1. MgAl2SiO6 (space group Cmcm): r2SCAN meta-GGA theoretical minimum direct band gap 6.21 eV
2. NiAl2O3(O2) (space group P21/c): r²SCAN+U theoretical minimum direct band gap 3.18 eV
3. beryllium nitride (space group Ia-3): HSE06 hybrid DFT theoretical minimum direct band gap 4.57 eV [experimental value: Be3N2 (Ia-3): band gap = 3.8 eV (film, ellipsometry)]
4. FeInIrS₅ (space group P2/m): HSE06+D3 theoretical minimum direct band gap 1.27 eV, density 5.81 g/cc
5. Mg₁₉P₂N₁₀Te (space group P6₃/mmc): HSE06 hybrid DFT theoretical minimum direct band gap 1.78 eV
6. AgCuF₄ (space group P2₁): HSE06 hybrid DFT theoretical minimum direct band gap 2.71 eV
7. InZr₃F₁₃ (space group R-3m): r²SCAN+rVV10 theoretical minimum direct band gap 3.30 eV
8. CsKNaSb (space group P-3m1): HSEsol theoretical minimum direct band gap 1.02 eV, theoretical band gap including spin-orbit coupling 0.84 eV, density 3.27 g/cc, energy relative to competing phases 0 meV atom⁻¹
9. barium indate (space group I422): r²SCANh theoretical minimum direct band gap 1.05 eV, theoretical band gap including spin-orbit coupling 1.05 eV, density 6.38 g/cc, energy relative to competing phases 138 meV atom⁻¹ [experimental value: Ba2In2O5 (Ima2): optical gap = 2.94 eV (at an unstated temperature, by diffuse reflectance spectroscopy, on a polycrystal)]
10. Cs2RuO4 (space group Pnma): HSE06 hybrid DFT theoretical minimum direct band gap 2.70 eV
11. Hf₃MoN₆ (space group Ibca): r2SCAN meta-GGA theoretical minimum direct band gap 0.74 eV
12. gadolinium molybdate (space group C2/c): HSE06 hybrid DFT theoretical minimum direct band gap 4.70 eV
13. Sc₂GaO₄ (space group P2₁/c): r2SCAN meta-GGA theoretical minimum direct band gap 3.53 eV
14. Y₂WN₄ (space group Fd-3m): HSE06 hybrid DFT theoretical minimum direct band gap 2.18 eV, theoretical band gap including spin-orbit coupling 1.89 eV
15. Pb₃Os₂O₈ (space group P2/m): HSE06 hybrid DFT theoretical minimum direct band gap 1.79 eV, density 8.70 g/cc, energy relative to competing phases 112 meV atom⁻¹
16. NaCuVF7 (space group C2/c): r²SCAN+U theoretical minimum direct band gap 1.22 eV